First-principles data

trigonal SbTe2 [P-3m1, trigonal], (11-21)-oriented surface; r2SCAN+rVV10; surface energy γ: 0.27 J/m²
tetragonal NiIr3 [I4/mmm, tetragonal]; r2SCAN+rVV10; density: 19.83 g/cc; decomposition energy (negative if stable): 22 meV/atom; cohesive energy: 6.91 eV per atom; electronic density of states at the Fermi level N(E_F): 0.99 per eV per atom
Au2ZnAl2 [P-3m1], (11-20) surface; r²SCAN; surface energy γ: 1.00 J/m²
TeO3 [R-3c]; r2SCAN+rVV10; volume per atom: 11.3 A^3/atom [expt.: volume = 11.27 Å³/atom (diffraction)]
monoclinic Bi3Sb2Te2 [C2/m, monoclinic]; r2SCAN+rVV10; bulk modulus B_0: 33 GPa
trigonal Cd5Te4S [P3m1, trigonal]; HSE; p-type Fermi surface complexity factor calculated with the HSE06 hybrid functional: 1.1; minimum effective mass of holes over all directions at the HSE06 level: 0.23 m_0; smallest HSE06 direct gap between the top two valence bands near the band edge: 0.09 eV; assured valence-band Fermi surface complexity factor N_v*K* from HSE06: 1.1; assured m*_DOS,h (HSE06): 0.38 m_0
hcp Zn, ISPIN = 1; r²SCAN; bulk modulus B_0: 78 GPa [expt.: Zn (P63/mmc): bulk modulus = 70 GPa (treated as isotropic)]
monoclinic SrLaMgSbO6 [Pc, monoclinic], (010)-oriented surface; r²SCAN; ionisation energy: 6.10 eV
CuInTeS [I212121]; Boltzmann equation in r2SCAN+rVV10; off-diagonal share of the lattice thermal conductivity at 300 K from r2SCAN Boltzmann transport: 1.45 %; ratio of the largest to the smallest principal lattice thermal conductivity at 300 K in r2SCAN with van der Waals interactions: 1.33; smallest principal value of the lattice thermal conductivity tensor at 300 K from r²SCAN with van der Waals interactions: 4.57 W m-1 K-1; mode-averaged phonon linewidth normalized by frequency at 300 K in r2SCAN with van der Waals corrections: 1.9 %; orientation-averaged phonon thermal conductivity at 300 K from r²SCAN Boltzmann transport calculations: 5.48 W m-1 K-1
tetragonal MgAl2GeN4 [I-42m, tetragonal], temperature: 300, mass of: Al, mass: 69.7; Boltzmann equation in r2SCAN, with Al's mass set to 69.7; wave-like tunneling fraction of the lattice thermal conductivity at 300 K from the Boltzmann transport equation in r2SCAN with the mass of one element altered: 0.10 %; r2SCAN BTE 4ph share of heat-carrying phonon scattering at T = 300 K with mass substitution on one element: 1.8 %; phonon MFP at 50% κ_L accumulation at 300 K from the r2SCAN BTE with the atomic mass of one element modified: 275.9 nm; a-axis lattice thermal conductivity κ_lat at 300 K with mass substitution on one element (r2SCAN, phonon BTE): 100.71 W m-1 K-1; κ_L along b at 300 K (r2SCAN, phonon BTE, modified mass for one element): 100.71 W m-1 K-1; r²SCAN Boltzmann transport lattice thermal conductivity κ_lat along c at 300 K with an artificial mass for one element: 100.11 W m-1 K-1
rhombohedral Bi3ScSe6 [R-3, rhombohedral], (11-20)-oriented surface; r2SCAN+rVV10; ionisation energy: 5.45 eV
hexagonal ZnWN2 [P63/mmc, hexagonal], temperature: 300, grain: 50, mass of: W, mass: 96.0; Boltzmann equation in r2SCAN, with W's mass set to 96; wave-like tunneling fraction of the lattice thermal conductivity at 300 K from the Boltzmann transport equation in r2SCAN with the mass of one element altered: 1.31 %; r2SCAN BTE 4ph share of heat-carrying phonon scattering at T = 300 K with mass substitution on one element: 14.9 %; phonon MFP at 50% κ_L accumulation at 300 K from the r2SCAN BTE with the atomic mass of one element modified: 14.7 nm; a-axis lattice thermal conductivity κ_lat at 300 K with mass substitution on one element (r2SCAN, phonon BTE): 20.26 W m-1 K-1; κ_L along b at 300 K (r2SCAN, phonon BTE, modified mass for one element): 20.26 W m-1 K-1; r²SCAN Boltzmann transport lattice thermal conductivity κ_lat along c at 300 K with an artificial mass for one element: 5.66 W m-1 K-1
monoclinic InNbO4 [C2/m, monoclinic]; r²SCAN; largest principal value of the r2SCAN BTE lattice thermal conductivity tensor at 300 K: 9.04 W m-1 K-1
monoclinic Ni2Mn3O8 [C2/m, monoclinic], temperature: 300; HSE; proportion of heat-carrying phonon scattering due to 4-phonon interactions at 300 K (Peierls-Boltzmann equation, HSE06 hybrid functional): 3.2 %; κ-weighted median phonon MFP (HSE06, BTE, 300 K): 106.7 nm
monoclinic SmGd3Al4O12 [Pm, monoclinic]; r²SCAN (remark: 4f moments left out; the magnetic order is undecided); maximum atomic magnetic moment μ_max: 6.87 μ_B; magnetic polarization J: 0.39 T; energy gain of the FM state over the most stable alternative spin configuration: -1 meV per magnetic atom
tetragonal MgMnPd6 [I4mm, tetragonal]; r²SCAN (remark: the magnetic order is undecided); net magnetization: 0.66 μB per atom